Within r2SCAN meta-GGA, lithium rubidium sulfate (RbLiSO4) in F-43m, no. 216 is found to have a mean electron mass of 0.61 electron masses. CaGeN in P4/nmm, no. 129 was studied in r2SCAN meta-GGA, where its lowest optical phonon at the zone centre (negative if imaginary) equals 129.1 cm⁻¹. Mn4Ce4SiGe3 in I4mm, no. 107 (pressurized to 5 GPa) was studied in GGA-PBEsol (remark: without LO-TO splitting), where its top optical phonon equals 376 cm⁻¹. Within HSEsol, intermetallic ZrMg2Ga in I4/mmm, no. 139 is found to have a lowest optical phonon at the zone centre (negative if imaginary) of 113.8 cm⁻¹. Ti4Ta4CrMo in P-1 (-3.6% biaxial strain in the (001) plane) was studied in HSE06 hybrid DFT, where its calculated band gap equals 0.00 eV. MgAu2F8 (magnesium gold fluoride) in C2/m, no. 12 (-3% isotropic strain within the (001) plane) was studied in rVV10, where its volume equals 13.5 Å³ per atom. Experimentally, unstrained MgAu2F8 (P21/c) has a volume of 14.02 Å³/atom (diffraction). intermetallic Mn3Rh in Pm-3m, no. 221 (+0.75% isotropic strain within the (001) plane) was studied in PBEsol+SOC, where its calculated band gap equals 0.00 eV. YMgGa in P63mc (at 4 GPa) was studied in r2SCAN meta-GGA, where its volume equals 21.2 Å³ per atom. In the lab, YMgGa (P-62m) at ambient pressure shows a volume of 22.47 Å³/atom (293 K, diffraction). Cu2CdSiS4 in I-42m was studied in RS-DDH, where its calculated band gap equals 2.16 eV. Experiment gives Cu2CdSiS4 (wurtz-stannite, Pmn21) a band gap of 2.45 eV (300 K, indirect). Within PET-OMat-S (machine-learned potential), Ba2Eu2InGa3Al4 in I4mm is found to have a bulk modulus of 31 GPa. RbSnSb in R3m was studied in HSE06 hybrid DFT, where its calculated band gap equals 0.69 eV. Within GGA-PBEsol, Ba2CdF6 in P-3m1 (on the lattice of Ba2MgF6) (remark: without LO-TO splitting) is found to have a top optical phonon of 505 cm⁻¹. Pd4ZnGaP in P4/mmm was studied in r2SCAN-L, where its volume equals 15.1 Å³ per atom. Zn3Be3S4Te2 in P3m1, no. 156 was studied in TPSS (remark: doubtful: it includes the strain energy of another functional's geometry), where its energy of formation equals -0.66 eV per atom. InAl2As3 (indium aluminum arsenide) in I-4m2, no. 119 was studied in PET-OMAD-S (machine-learned potential), where its elastic constant C44 equals 39.85 GPa, its Poisson's ratio (Hill average) equals 0.291, its Vickers hardness (empirical estimate) equals 4.579 GPa, its longitudinal speed of sound in a polycrystal equals 4.818 km/s, its transverse speed of sound in a polycrystal equals 2.614 km/s and its elastic Debye temperature equals 298.8 K. CaSc2SnO6 in R3 was studied in MGGAC, where its calculated smallest direct gap equals 4.783 eV. intermetallic Y2CuSn in P4/mmm, no. 123 was studied in PET-OMAD-S (machine-learned potential) (remark: without LO-TO splitting), where its top optical phonon equals 197 cm⁻¹. Be2KBO3F2 in R32, no. 155 (-0.75% isotropic strain within the (10-10) plane) was studied in r2SCAN meta-GGA, where its static permittivity equals 5.1. Within PET-MAD-S 1.6+D3(BJ) (machine-learned potential), Ba5V4O15 in P-3m1 is found to have a lowest optical phonon at the zone centre (negative if imaginary) of -267.4 cm⁻¹. Tl2SeI4 in I4/mmm, no. 139 was studied in DFT-LDA, where its hole mass (harmonic mean over directions) equals 0.442 m_e. Within HSE06+BSE, xenon (Xe) in Pm-3n, no. 223 is found to have a binding energy of the lowest direct exciton of 1.555 eV, an energy of the lowest bright exciton of 5.617 eV and a refractive index at 589 nm with excitons of 1.555. In the lab, Xe (solid, Fm-3m) shows an exciton binding energy of 1 eV (Frenkel exciton, gap minus lowest exciton energy) and a refractive index of 1.485 (at 589 nm, 80 K). Within rev-vdW-DF2, GeGaAsTe in P3m1 is found to have a shear modulus (Hill average) of 20.67 GPa, a Young's modulus (Hill average) of 51.17 GPa, an elastic constant C11 of 90.89 GPa, an elastic constant C12 of 24.07 GPa, an elastic constant C13 of 23.26 GPa and an elastic constant C33 of 26.60 GPa. Within GGA-PBEsol, Sc2AlF9 (scandium aluminum fluoride) in P-3m1, no. 164 (ε_biax = -2.4% in the (0001) plane, all other strains zero) is found to have a calculated smallest direct gap of 6.779 eV. Sn3GeSe4 in Cm, no. 8 (pressurized to 0.5 GPa) was studied in LC-ωPBE, where its calculated smallest direct gap equals 5.114 eV. Within B3PW91, wurtzite indium arsenide is found to have a calculated band gap of 0.57 eV. As measured, InAs (wurtzite, P63mc) has a band gap of 0.44 eV (nanostructure, 300 K, polarized photocurrent spectroscopy). zinc metasilicate (ZnSiO3) in P-1, no. 2 was studied in BEEF-vdW, where its shear modulus (Hill average) equals 29.70 GPa, its Young's modulus (Hill average) equals 78.14 GPa, its Poisson's ratio (Hill average) equals 0.315, its longitudinal speed of sound in a polycrystal equals 5.520 km/s and its transverse speed of sound in a polycrystal equals 2.867 km/s. Within r2SCANh, AlBN2 in Pmc21 (-1% biaxial strain in the (001) plane) is found to have a calculated band gap of 5.61 eV. AsSBr in P-1, no. 2 (pressurized to 6 GPa) was studied in rVV10, where its calculated band gap equals 1.14 eV. As measured, AsSBr (phase not stated) at ambient pressure has an optical gap of 2.67 eV (absorption edge). Within PET-OMat-S (machine-learned potential), AuCrS2 in R-3m (+2% biaxial strain in the (10-10) plane, other dimensions held) is found to have a highest zone-centre vibration of the computed cell of 376.1 cm⁻¹, an energy relative to the unstrained cell of 11.87 meV/atom and a mean in-plane stress, positive in tension of 4.676 GPa. intermetallic PdAg7 in Fm-3m, no. 225 was studied in DFT-LDA, where its volume equals 15.8 Å³ per atom. YLiO2 (yttrium lithium oxide) in R-3m, no. 166 was studied in EV93, where its hole mass (harmonic mean over directions) equals 1.452 m_e and its median energy of the optical transitions equals 9.039 eV. NiSnF6 (nickel tin fluoride) in R-3, no. 148 was studied in HSE06 hybrid DFT, where its calculated band gap equals 5.37 eV.